compound & space group & method & average volume per atom [Å3/atom] & expt. \\
\hline
Ta$_3$Se$_2$ & I4/mmm & r²SCAN+rVV10 & 19 & - \\
C$_6$H$_{12}$PN$_3$ & R3m & r2SCAN & 9 & volume 8.23 Å³/atom (100 K, diffraction) \\
tetragonal tungsten bronze Ba$_3$Ta$_5$O$_{15}$ & - & r²SCANh & 14 & - \\
NiPdSi & P$\bar{6}$2m & r2SCAN & 12 & - \\
Heusler ScCo$_2$Sn & - & r2SCAN & 15 & volume 14.81 Å³/atom (diffraction) \\
thortveitite (Sc$_2$Si$_2$O$_7$) & C2/m & r2SCAN & 12 & volume 11.47 Å³/atom (diffraction) \\
Sr$_2$MoO$_5$ & P1 & HSE06 & 17 & - \\
Zr6PdZn & I4/mmm & r2SCAN & 21 & - \\
trigonal K$_3$Na(SeO$_4$)$_2$ & - & r2SCAN & 16 & volume 16.29 Å³/atom (diffraction) \\
PtSe & P4$_2$/mmc & r2SCAN & 22 & - \\
MoNiP8 & P-31c & r2SCAN & 15 & volume 14.63 Å³/atom (diffraction) \\
BeCdSn$_2$As$_4$ & I$\bar{4}$ & r2SCAN & 25 & - \\
Heusler Co$_2$NbAl & Fm$\bar{3}$m & r2SCAN & 13 & - \\
Pb$_3$Ga$_3$TaSi$_2$O$_{14}$ & P321 & r2SCAN & 13 & - \\
Sc$_5$GeS$_5$ & C2/m & r2SCAN & 20 & - \\
Y$_2$IrO$_6$ & P2$_1$2$_1$2$_1$ & r2SCAN & 13 & - \\